crystal  symmetry  case  expt.  method  remark  calculated band gap E_g [eV]
titanium nitride (Ti4N5)  C2/m  -  -  HSE06  -  0.0
strontium lanthanum palladium arsenide (SrLaPd2As2)  Imm2  -  -  HSE06  -  0.0
lanthanum aluminum oxide (La4Al2O)  I4/mmm  +3.6% shear strain between [110] and [001]  -  HISS  -  0.0
Rb2AgAuCl5F  Fmm2  on the lattice of Cs2AgAuCl5F  -  PBEsol  -  0.5
CO2  P42/mnm  at 0.5 GPa  -  r2SCAN  -  7.2
lanthanum yttrium titanium oxide (LaYTi2O6)  P4/mmm  on the lattice of LaYSc2O6  -  HSE06  -  0.0
tin lead selenide (Sn4PbSe5)  I4/m  +1.2% uniaxial strain along [100]  -  PBEsol  -  0.0
InGeSb  R3m  -  -  LDA  -  0.0
Ti3STe5  P3m1  -  -  HSE06+D3(BJ)  -  0.0
SnGe5Se5Te  P2/m  -  -  r2SCAN  -  0.0
cesium iron hydride (Cs2FeH4)  I4/mmm  -  -  PBEsol  -  0.0
lead mercury zinc sulfide (Pb3HgZn3S7)  R3m  -  -  HSE06  -  1.3
Y-Rh-Zn-In compound Y3Rh2ZnIn3  P-62m  -  -  PBEsol+DMFT  -  0.0
Hg2Cd4S3Se3  P3m1  at 1 GPa  -  SCAN0  -  1.8
Zr-Al compound Zr2Al3  Fdd2  -1% biaxial strain in the (001) plane  -  MS-B86bl  -  0.0
ordered Hg0.4Cd0.6S  R3m  -  -  GAM  -  0.7
ordered Hf0.5Zr0.5Se1.75Te0.25  Cm  at 1.5 GPa  -  HSE06+D3(BJ)  doubtful: the gap is so narrow that the bands may be crossed or inverted  0.1
C3H9Br2IS  C2/c  at 4 GPa  -  DD-RSH-CAM  -  4.4
CdBrI  P63mc  at 4 GPa  -  DSH  -  3.7
rhombohedral S  -  +1.5% biaxial strain in the (0001) plane  unstrained S (Fddd): band gap = 2.65 eV (298 K)  LDA  -  1.6
manganese germanide (MnGe)  Pm-3m  -  MnGe (P213): band gap = 0 eV (a metal, no gap)  HSE06  -  0.0
Ag2CdSnSTe3  Cm  Cm order with 67% unlike pairs  -  evGW0@r2SCAN  -  0.3
ordered In0.2Al0.8As0.8Sb0.2  I-4m2  at 4 GPa  -  vdW-DF-cx  -  1.1
Na4SeO5  I4  on the lattice of Na4TeO5  -  DSH  -  5.9